Simulation summary

PBE gives BaO6Sb2 [P-31m] (on the lattice of SrSb2O6) an average nearest-neighbour interatomic distance of 2.076 angstrom and a ⟨d⟩ from the Ba site to its 6 NNs of 2.622 angstrom.

PBEsol predicts that GdN2Y [P-6m2] (at 5 GPa) has a lowest zone-center optical phonon frequency (negative if imaginary) of -60.89 cm⁻¹.

PBEsol gives GeTa [P6_3/mmc] a volume per atom of 22 Å^3/atom.

r2SCAN gives Ga4Al4P3As5 [Pm] (+0.8% uniaxial strain along [010]) a CBM effective mass of 0.20 mₑ.

r2SCAN+D3(BJ) gives rutile-type O2Si (remark: doubtful: it includes the strain energy of another functional's geometry) a ΔE relative to Cc of 74.87 meV/atom.

MACE-MPA-0 (machine-learned potential) predicts that NiRuSi4 [R-3m] has a lowest zone-center optical phonon frequency (negative if imaginary) of 59.23 cm⁻¹.

PBEsol gives Co5MnNi4 [P3m1] a mean density of states in a window of roughly ±0.2 eV centred on E_F of 1.236 states/eV per atom, an electron spin polarization in an energy window around E_F of -45.11 % and a highest spin moment of any atom of 1.712 Bohr magnetons.

PBE0@PBE gives orthorhombic LaLuO3 (+3% uniaxial strain along [001], other dimensions held) a theoretical smallest valence-to-conduction band gap at the same k-point of 7.961 eV. As measured, unstrained LaLuO3 (perovskite, Pnma) has an optical gap of 5.6 eV.

PBE predicts that AlB4Fe4Ga [Cmmm] (no spin) has a cell parameter a of 2.949 angstrom, a lattice parameter b of 11.40 angstrom, a unit cell dimension c of 5.389 angstrom, a density of 6.659 g/cm3 and an average nearest-neighbour interatomic distance of 2.021 angstrom.

HSE06 gives BiSbSe2Te [R3m] (+1.5% biaxial strain in the (0001) plane) a theoretical E_gap of 0.6 eV. Experimentally, unstrained BiSbSe2Te (phase not stated) has a band gap of 0.3 eV (single crystal, approximate, bulk gap of topological insulator).

PBE+D4 predicts that rock-salt ClLi [Fm-3m] (+4.5% biaxial strain in the (110) plane) has a CBM effective mass of 0.46 mₑ.

PBEsol predicts that TlVCGe [R3m] (on the lattice of InVCGe) has an average nearest-neighbour interatomic distance of 2.058 angstrom and a ⟨d⟩ from the Tl site to its 3 NNs of 2.254 angstrom.

SevenNet-l3i5 (machine-learned potential) gives alpha-MnTe (remark: doubtful: it relaxed to a cell whose proportions differ from the given one's by over 8%) a volume per atom of 23 Å^3/atom. In the lab, it shows a volume of 25.08 Å³/atom (diffraction).

r2SCAN gives TiTaNbC3 [I4mm] (-1.6% biaxial strain in the (001) plane) a volume per atom of 11 Å^3/atom.

PBE gives wurtzite OZn (+0.5% uniaxial strain along [0001]) an average transverse strain of -0.158 %.

PET-MAD-S 1.6 (machine-learned potential) predicts that Rb6AuCuO2 [P-6m2] (+1.2% biaxial strain in the (0001) plane) has a volume per atom of 35 Å^3/atom.